Calculated properties

- tetragonal CoCuAl$_2$ [P4/mmm, #123], at 5 GPa: EAM (force field) volume 12.8 Å³/atom
- wurtzite ZnS [P6$_3$mc, #186], +2% biaxial strain in the (0001) plane: PBE volume 20.8 Å³/atom [expt.: unstrained ZnS (P63mc): volume = 19.81 Å³/atom (diffraction)]
- monoclinic In$_6$ClBr$_5$ [C2/m, #12]: PBEsol (remark: doubtful) electron effective mass 0.13 m_e
- cubic Ge$_2$SnZrO$_6$ [Fm$\bar{3}$m, #225]: r2SCAN electron effective mass 0.32 m_e
- tetragonal MoGeO$_4$ [I$\bar{4}$m2, #119], at 6 GPa: AM05 lowest optical phonon at the zone centre (negative if imaginary) 160.6 cm⁻¹
- tetragonal NaLiB$_2$O$_4$ [I$\bar{4}$, #82], at 6 GPa: PBE (remark: doubtful) hole mass (harmonic mean over directions) 2.551 m_e
- hexagonal CdS, -2.4% uniaxial strain along [11-20], other dimensions held: SevenNet-l3i5 (machine-learned potential) energy relative to the unstrained cell 3.501 meV/atom, uniaxial stress, positive in tension -1.797 GPa
- tetragonal IrAgCuAl$_9$ [P4mm, #99], +0.75% biaxial strain in the (001) plane: PBE (remark: doubtful) energy relative to the unstrained cell 0.792 meV/atom